Simulation summary

Compound; Space group; System; Theory; Theoretical lowest direct bandgap [eV]; observed
trigonal ordered W0.75Mo0.25S0.5Se1.5; P3m1; uniaxial [11-20] strain of +2.4%; rev-vdW-DF2; 1.047; -
CaSrTi2O6; Pmm2; -1.5% biaxial strain in the (001) plane, other dimensions held; r2SCANh; 3.786; -
CsLiNb2O6; R32; -; mBJ; 2.274; -
orthorhombic Te2Ta2O9; Fdd2; -; DFT-PBEsol; 3.003; -
Mg6ZnO7; R-3m; +1% uniaxial strain along [11-20]; DFT-PBEsol; 3.419; -
tetragonal CsBr2F; P4/mmm; -; DFT-HSE06; 3.219; -
trigonal Zn3S2Se; P3m1; external pressure of 6 GPa; HSE06@PBE; 3.006; -
HfZrO4; Pban; +2% biaxial strain in the (100) plane; DFT-PBEsol; 4.179; -
monoclinic ordered Sb2S1.5Se1.5; Pm; under uniaxial strain of +1% in the [010] direction, other dimensions fixed; r2SCAN+D3(BJ); 1.167; Sb2S1.5Se1.5 (alloy, Pnma): band gap 1.33 eV (nanostructure, optical absorption)
orthorhombic AuHO; Aem2; biaxial ε∥ = -2.4%, (100) plane; r2SCAN+D3(BJ); 0.549; -
orthorhombic ZnGeN2; Pna21; -; DFT (LDA); 2.084; band gap 3.3 eV (approximate value)
monoclinic Al2O3; C2/m; keeping the Ga2O3 lattice; HSE06@PBE; 5.308; unstrained Al2O3 (α (sapphire), R-3c): band gap 8.8 eV
monoclinic ordered Sn0.25Ge0.25Si0.5O2; C2; biaxial ε∥ = +3%, (001) plane; DFT-PBEsol; 3.240; -
Hf3TiO8; Cmmm; -; DFT-PBEsol; 1.668; -
triclinic ZrHf2Ge3N8; P1; keeping the Hf2ZrSi3N8 lattice; HSE06@PBE; 3.646; -
layered hexagonal AlN; -; -; HSE06+D3(BJ); 4.722; AlN (F-43m): smallest direct gap 5.93 eV (film, spectroscopic ellipsometry)
perovskite ZnKF3; -; uniaxial [001] strain of -2.25%; DFT-r2SCAN; 6.640; -
SrHfSi3O9; P-6c2; -; SCAN; 5.495; -
trigonal Mg2BaP2; P-3m1; -; HSE06@PBE; 2.528; -
orthorhombic ordered Na0.25Li0.75H; Pmmm; biaxial ε∥ = -0.75%, (100) plane; GW (G0W0@PBE); 5.513; -
Sn4AsF4Cl; Cm; +3% biaxial strain in the (010) plane, other dimensions held; DFT (LDA); 0.723; -
Al2NCl; -; free-standing 2D crystal, +3% in-plane biaxial strain; HSE06+D3(BJ); 3.711; -
trigonal ordered CuGa0.5Al0.5O2; P-3m1; -; DFT (LDA); 1.917; -
trigonal ordered W0.5Mo0.5Se0.75Te1.25; P3m1; +3.38% shear, axes [1-100] and [0001]; HSE06@PBE; 1.273; -